When Cd_Mo in Mg₂Mo₃O₈ in P6₃mc, #186 (1/6 substitution) is calculated with r²SCAN0 (remark: doubtful: this method may have relaxed the cell to another structure than the given one), the computed largest eigenvalue gap in the neighborhood of the Fermi level is 2.612 eV and the computed E_gap (HOMO-LUMO) is 2.612 eV.
When In₄AlSb₅ in I4̄, #82 is calculated with HSE06, the computed largest eigenvalue gap in the neighborhood of the Fermi level is 0.720 eV and the computed E_gap (HOMO-LUMO) is 0.720 eV.
We ran r²SCAN+D3(BJ) on CdIn₅Al₆N₁₂ in Pmm2, #25 (dopants far apart) and found that its computed largest eigenvalue gap in the neighborhood of the Fermi level is 1.091 eV and its computed E_gap (HOMO-LUMO) is 0.000 eV.
When LiMgFeO₃ in C2, #5 is calculated with LC-ωPBE, the computed largest eigenvalue gap in the neighborhood of the Fermi level is 8.902 eV, the computed E_gap (HOMO-LUMO) is 8.902 eV and the maximum local spin moment is 4.156 μ_B.
We ran PBEsol on InGa₂AlP₄ in Pm, #6 and found that its computed largest eigenvalue gap in the neighborhood of the Fermi level is 1.144 eV and its computed E_gap (HOMO-LUMO) is 1.144 eV.
When V_In (q = 0) (next to 4 S) in AgIn₅S₄Se₄ in P4̄2m, #111 (cell size N_atoms = 28) is calculated with r²SCAN+D3(BJ)-ATM, the computed largest eigenvalue gap in the neighborhood of the Fermi level is 1.188 eV and the computed E_gap (HOMO-LUMO) is 0.000 eV.
When a neutral Cd vacancy (next to 4 S and 2 Se) in Cd3ZnS2Se2 in Amm2 (32-atom cell) is calculated with TASK (remark: doubtful: the moment doesn't fit the electron count, so bands are partly filled on this k-mesh), the computed largest eigenvalue gap in the neighborhood of the Fermi level is 0.825 eV and the computed E_gap (HOMO-LUMO) is 0.000 eV.
When hexagonal GaP is calculated with HISS, the computed largest eigenvalue gap in the neighborhood of the Fermi level is 2.505 eV and the computed E_gap (HOMO-LUMO) is 2.505 eV. When GaP (P63mc) is measured, the band gap is 2.19 eV (nanostructure, film, 10 K, photoluminescence excitation).
When V_Br (q = 0) (4-fold site) in Li₂FeBr₄ in Cmmm, #65 (cell size N_atoms = 28) is calculated with PBEsol (remark: doubtful), the computed largest eigenvalue gap in the neighborhood of the Fermi level is 0.286 eV.
When V substituting for Pt in 1T-PtS2 in P-3m1 (25% V) is calculated with HSE06+D3(BJ) (remark: doubtful: the moment doesn't fit the electron count, so bands are partly filled on this k-mesh), the computed largest eigenvalue gap in the neighborhood of the Fermi level is 0.403 eV, the computed E_gap (HOMO-LUMO) is 0.000 eV, the cell spin magnetic moment is 1.518 μ_B and the maximum local spin moment is 1.705 μ_B. Measurements on undoped PtS2 (P-3m1) find a band gap of 0.95 eV.
We ran GW (G₀W₀@r²SCAN) on In₂Ga₂Al₃Sb₇ in P1, #1 and found that its computed largest eigenvalue gap in the neighborhood of the Fermi level is 1.194 eV and its computed E_gap (HOMO-LUMO) is 1.194 eV.
When P_Si in stishovite (SiO₂) in P4₂/mnm, #136 (1/8 substitution) is calculated with LDA, the computed largest eigenvalue gap in the neighborhood of the Fermi level is 2.711 eV and the computed E_gap (HOMO-LUMO) is 0.000 eV. When undoped SiO2 (P42/mnm) is measured, the optical gap is 8.75 eV (single crystal, 290 K, optical absorption threshold).